Computed values

## monoclinic ordered BCl<sub>0.5</sub>Br<sub>2.5</sub> [Pm, No. 6]
r2SCANh results
calculated smallest valence-to-conduction band gap at the same k-point: 5.290 eV

## Zn5STe4 [I-4]
evGW0@r2SCAN results
calculated smallest valence-to-conduction band gap at the same k-point: 2.580 eV
median optical transition energy: 5.795 eV

## HP1-SiS<sub>2</sub> [P2<sub>1</sub>/c, No. 14], uniaxial strain ∥ [001]: -3.6%
rev-vdW-DF2 results
calculated smallest valence-to-conduction band gap at the same k-point: 3.071 eV

## cubic He [Fm-3m, No. 225], at 4 gigapascals
HSE06+D3 results
calculated smallest valence-to-conduction band gap at the same k-point: 21.83 eV
G<sub>H</sub>: 7.70 GPa
E<sub>VRH</sub>: 20.50 GPa
C<sub>11</sub>: 25.34 GPa
C<sub>12</sub>: 17.61 GPa
C<sub>44</sub>: 12.19 GPa

## CsKI2O6 [Pm]
DFT-HSE06 results
calculated smallest valence-to-conduction band gap at the same k-point: 4.211 eV

## orthorhombic Cs<sub>4</sub>Sn<sub>2</sub>Cl<sub>4</sub>IBr<sub>3</sub> [Amm2, No. 38]
DD-RSH-CAM results
calculated smallest valence-to-conduction band gap at the same k-point: 2.814 eV
median optical transition energy: 7.913 eV

## Li2HgSiSe4 [I-42m]
DFT-HSE06 results
calculated smallest valence-to-conduction band gap at the same k-point: 2.333 eV
directionally averaged hole effective mass (harmonic mean): 1.550 m0

## BaYNaTe3 [Cmcm]
AM05 results
calculated smallest valence-to-conduction band gap at the same k-point: 1.078 eV

## triclinic C<sub>9</sub>H<sub>8</sub>BrNO<sub>2</sub> [P-1, No. 2], at 2 gigapascals
HSE06+D3 results
calculated smallest valence-to-conduction band gap at the same k-point: 2.675 eV
directionally averaged hole effective mass (harmonic mean): 1.255 m0

## rhombohedral As<sub>2</sub>O<sub>3</sub> [R3m, No. 160], uniaxial strain ∥ [1-100]: -1%
SCAN+rVV10 results
calculated smallest valence-to-conduction band gap at the same k-point: 3.410 eV
experimental value: unstrained As2O3 (monoclinic, P21/c): band gap 4.0 eV

## rock salt NaF [Fm-3m, No. 225], (001) plane strained biaxially by -1.6%
HSE06@PBE results
calculated smallest valence-to-conduction band gap at the same k-point: 8.658 eV
experimental value: unstrained NaF (NaCl structure, Fm-3m): band gap 11.6 eV

## La2TaNbO8 [C2], +1.6% biaxial strain in the (100) plane, other dimensions held
evGW0@r2SCAN results
calculated smallest valence-to-conduction band gap at the same k-point: 6.134 eV

## HfRuBr6 [P-31m]
rev-vdW-DF2 results
calculated smallest valence-to-conduction band gap at the same k-point: 1.345 eV

## orthorhombic MgZn<sub>5</sub>S<sub>6</sub> [C222, No. 21], uniaxial strain ∥ [001]: -1%
DFT-HSE06 results
calculated smallest valence-to-conduction band gap at the same k-point: 3.516 eV
directionally averaged hole effective mass (harmonic mean): 0.587 m0
median optical transition energy: 7.615 eV

## tetragonal MgHg<sub>2</sub>ZnTe<sub>4</sub> [I-4, No. 82]
DFT-HSE06 results
calculated smallest valence-to-conduction band gap at the same k-point: 1.252 eV
directionally averaged hole effective mass (harmonic mean): 0.205 m0

## orthorhombic TlNbF<sub>8</sub> [Amm2, No. 38]
DSH results
calculated smallest valence-to-conduction band gap at the same k-point: 6.910 eV
median optical transition energy: 14.52 eV

## hexagonal TaFeSb [P6<sub>3</sub>mc, No. 186]
optB88-vdW results
remark: doubtful: the gap is so narrow that the bands may be crossed or inverted
calculated smallest valence-to-conduction band gap at the same k-point: 0.332 eV

## triclinic Ag<sub>2</sub>CuPO<sub>4</sub> [P1, No. 1], uniaxial strain ∥ [001]: +1.6%
LAK results
calculated smallest valence-to-conduction band gap at the same k-point: 1.334 eV

## trigonal WSSe [P3m1, No. 156]
GFN1-xTB (tight binding) results
remark: doubtful: it relaxed to a cell whose proportions differ from the given one's by over 8%
calculated smallest valence-to-conduction band gap at the same k-point: 0.999 eV
experimental value: WSSe (alloy, P63/mmc): optical gap 1.77 eV (1 layer, micro-photoluminescence peak)

## monoclinic CCl<sub>3</sub>F<sub>3</sub>Pb [C2/m, No. 12]
B3PW91 results
calculated smallest valence-to-conduction band gap at the same k-point: 4.234 eV

## B1 YN, uniaxial strain ∥ [001]: -0.75%
DFT (LDA) results
remark: doubtful: the gap is so narrow that the bands may be crossed or inverted
calculated smallest valence-to-conduction band gap at the same k-point: 0.433 eV
experimental value: unstrained YN (Fm-3m): smallest direct gap 1.45 eV (powder, optical absorption edge)

## Xe [Im-3m], at 1.5 GPa
HSE06+D3 results
calculated smallest valence-to-conduction band gap at the same k-point: 7.474 eV
experimental value: Xe (Fm-3m) at ambient pressure: band gap 9.28 eV (experimental value quoted from Haensel et al.)

## rhombohedral COS [R3m, No. 160], at 3 gigapascals
HISS results
calculated smallest valence-to-conduction band gap at the same k-point: 6.402 eV

## tetragonal SnTiO<sub>3</sub> [P4mm, No. 99]
DFT-r2SCAN results
calculated smallest valence-to-conduction band gap at the same k-point: 2.370 eV

## rhombohedral BaB<sub>2</sub>PbO<sub>6</sub> [R-3, No. 148]
DFT-PBEsol results
calculated smallest valence-to-conduction band gap at the same k-point: 2.554 eV

## trigonal Sn<sub>2</sub>GeS<sub>6</sub> [P-3m1, No. 164], cell parameters taken from Sn<sub>2</sub>GeSe<sub>6</sub>
sX-LDA results
calculated smallest valence-to-conduction band gap at the same k-point: 1.001 eV

## orthorhombic inverse perovskite Ca<sub>3</sub>SiO [Pnma, No. 62], at 3 gigapascals
GW (G0W0@HSE06) results
calculated smallest valence-to-conduction band gap at the same k-point: 0.847 eV
experimental value: Ca3SiO (Pnma) at ambient pressure: band gap 0.87 eV (powder, diffuse reflectance)

## Ag2Cu2AlInGa2Se4Te4 [C2, monoclinic], (100) plane strained biaxially by +2%
DFT-HSE06 results
calculated smallest valence-to-conduction band gap at the same k-point: 1.139 eV

## layered perovskite Sr<sub>2</sub>Nb<sub>2</sub>O<sub>7</sub> [Cmc2<sub>1</sub>, No. 36], uniaxial strain ∥ [001]: -2.4%
DFT-PBEsol results
calculated smallest valence-to-conduction band gap at the same k-point: 2.656 eV
experimental value: unstrained Sr2Nb2O7 (layered perovskite, Cmc21): band gap 3.9 eV

## cubic K<sub>4</sub>HF<sub>3</sub> [Pm-3m, No. 221]
DFT-r2SCAN results
calculated smallest valence-to-conduction band gap at the same k-point: 5.344 eV

## triclinic Mg<sub>4</sub>Sn<sub>3</sub>GeP<sub>8</sub> [P1, No. 1]
TPSSh results
calculated smallest valence-to-conduction band gap at the same k-point: 2.240 eV

## Hf2TiS4Se2 [Cm], +1% biaxial strain in the (001) plane, other dimensions held
HSE06+D3 results
calculated smallest valence-to-conduction band gap at the same k-point: 1.214 eV
strain energy: 1.905 meV per atom
average in-plane normal stress (+ tensile, − compressive): 1.570 GPa